Computed values

Q: What does r²SCAN+rVV10 give for CdS (R3m)?
A: The pressure derivative of the band gap is 36.4 meV/GPa, the calculated derivative of the band gap with respect to ln V is -2.30 eV, the calculated aV (lowest direct gap) is -2.30 eV and the bulk modulus is 63.1 GPa.
Experimentally, CdS (P63mc) has a pressure slope of the gap of 45 meV/GPa (direct) and a bulk modulus of 60.7 GPa.